Calculated properties

| crystal | symmetry | expt. | method | volume per atom [A^3/atom] |
|---|---|---|---|---|
| rhombohedral Na2Bi3Te6 | R-3m | - | r2SCAN | 33.6 |
| trigonal Ba5CaO6 | P-3m1 | - | r2SCAN | 19.9 |
| trigonal BaNiTeO6 | P312 | - | r2SCAN+U | 14.3 |
| monoclinic Ta7AsSe2 | P2_1/m | - | r2SCAN | 18.5 |
| rhombohedral YbUO4 | R-3m | - | r2SCAN+rVV10 | 12.4 |
| hexagonal Zr5Pt3 | P6_3/mcm | - | r2SCAN | 19.9 |
| hexagonal Ca6RuPt2 | P-62m | - | r2SCAN | 25.3 |
| SrSn | Cmcm | volume 34.25 Å³/atom (diffraction) | r2SCAN | 34.9 |
| orthorhombic NbZnB | Cmcm | - | r2SCAN | 12.6 |
| tetragonal LiScRu4Sb2 | P4/mmm | - | r2SCAN | 15.2 |
| trigonal ZnInIO6 | P321 | - | r2SCAN+rVV10 | 11.6 |
| hexagonal LiRaPt2Al2 | P6_3/mmc | - | r2SCAN+rVV10 | 21.2 |
| Th2Co2Bi | Pmmn | - | r2SCAN+rVV10 | 22.9 |
| NdMnPO | P4/nmm | - | r2SCAN | 17.5 |
| orthorhombic KCu5S3 | Aem2 | - | r2SCAN | 16.2 |
| SbO(AsO4) | C2/c | SbO(AsO4) (P212121): volume 14.04 Å³/atom (diffraction) | r2SCAN | 13.4 |